First-principles data

Within DFT (r2SCAN), Hf$_{3}$IrN in Cmcm is found to have a cell volume per atom of 16.3 Å³ per atom.
Within DFT (r2SCAN), BaAg$_{2}$GeS$_{4}$ in I$\bar{4}$2m is found to have a cell volume per atom of 23.7 Å³ per atom. When it is measured, the volume is 23.36 Å³/atom (diffraction).
Within DFT (r2SCAN), CaMnSi$_{2}$O$_{6}$ in C2/c is found to have a cell volume per atom of 11.5 Å³ per atom. Experimentally, it has a volume of 11.48 Å³/atom (diffraction).
Within DFT (r2SCAN), CdBe$_{4}$Te$_{5}$ in I$\bar{4}$m2 is found to have a cell volume per atom of 24.9 Å³ per atom.
Within r2SCANh, hexagonal Al$_{4}$SiC$_{4}$ is found to have a cell volume per atom of 11.1 Å³ per atom. When Al4SiC4 (P63mc) is measured, the volume is 11.20 Å³/atom (298 K, diffraction).
Bi$_{4}$ZnO$_{9}$ in P2/c was studied in DFT (r2SCAN), where its cell volume per atom equals 14.4 Å³ per atom.
Hf$_{4}$Zr$_{6}$Ga$_{3}$Sb$_{3}$ in P$\bar{6}$2m was studied in DFT (r2SCAN), where its cell volume per atom equals 21.0 Å³ per atom.
Within DFT (r2SCAN), MnFe$_{4}$Ga in P3m1 is found to have a cell volume per atom of 12.2 Å³ per atom.
Within r2SCAN+rVV10, In7AlAs8 in F-43m is found to have a cell volume per atom of 27.4 Å³ per atom.
Within DFT (r2SCAN), ErPt in Pnma is found to have a cell volume per atom of 21.2 Å³ per atom.
ordered Mg$_{0.25}$Hg$_{0.25}$Zn$_{0.5}$Se in I$\bar{4}$2m was studied in hybrid DFT (HSE06), where its cell volume per atom equals 25.4 Å³ per atom.
Within revTPSS, Ti$_{4}$CuAg in P4/mmm is found to have a cell volume per atom of 15.8 Å³ per atom.
Within hybrid DFT (HSE06), AlTaO$_{3}$ in C2/m is found to have a cell volume per atom of 17.4 Å³ per atom.
CaNi2Si in P63/mmc was studied in DFT (r2SCAN), where its cell volume per atom equals 16.7 Å³ per atom. In experiments on it, the volume is 17.16 Å³/atom (diffraction).
Chevrel-phase TlMo$_{6}$S$_{8}$ was studied in DFT (r2SCAN), where its cell volume per atom equals 19.7 Å³ per atom.
Ho$_{3}$Pd$_{7}$Si$_{4}$ in C2/m was studied in DFT (r2SCAN), where its cell volume per atom equals 16.8 Å³ per atom.
Within DFT (r2SCAN), Rh$_{5}$B$_{4}$ in P6$_{3}$/mmc is found to have a cell volume per atom of 10.8 Å³ per atom. Experiment gives it a volume of 10.72 Å³/atom (diffraction).
Within hybrid DFT (HSE06), Cu$_{2}$CdGeTe$_{3}$S in Cm is found to have a cell volume per atom of 26.5 Å³ per atom.
Within DFT (r2SCAN), ZrTi$_{2}$N$_{2}$ in R$\bar{3}$m is found to have a cell volume per atom of 12.3 Å³ per atom.
Within DFT (r2SCAN), Fe$_{3}$Co$_{4}$Ge$_{2}$ in P$\bar{3}$m1 is found to have a cell volume per atom of 11.6 Å³ per atom.
Within r2SCANh, Ca16AlSn14TaO48 in P-1 (no spin) is found to have a cell volume per atom of 12.1 Å³ per atom.
Ga$_{2}$AlAsTe$_{3}$ in Cm was studied in hybrid DFT (HSE06), where its cell volume per atom equals 28.9 Å³ per atom.
Within DFT (r2SCAN), CeSiO in Cmcm is found to have a cell volume per atom of 18.0 Å³ per atom.
Ti$_{2}$WPd in Fm$\bar{3}$m was studied in DFT-PBEsol, where its cell volume per atom equals 15.1 Å³ per atom.